{"formula": "zinc-blende gallium monoarsenide(110) surface", "case": "film 16.1 angstroms in thickness", "xc": "HSEsol", "calculated electronic band gap [eV]": 1.50, "measured": "bulk GaAs (zincblende, F-43m): band gap 1.42 eV (300 K, spectroscopic ellipsometry)"}
{"formula": "Al3AsSb2", "sg": "P3m1", "xc": "PBE", "calculated electronic band gap [eV]": 0.45}
{"formula": "ordered InTe0.5Se0.25S0.25", "sg": "Cm", "case": "nanosheet, 2-layer slab", "xc": "r²SCAN+D3(BJ)", "calculated electronic band gap [eV]": 1.09}
{"formula": "MoFeAl(100) surface", "sg": "I4mm", "case": "film 7.1 angstroms in thickness", "xc": "RPBE", "remark": "doubtful", "calculated electronic band gap [eV]": 0.00}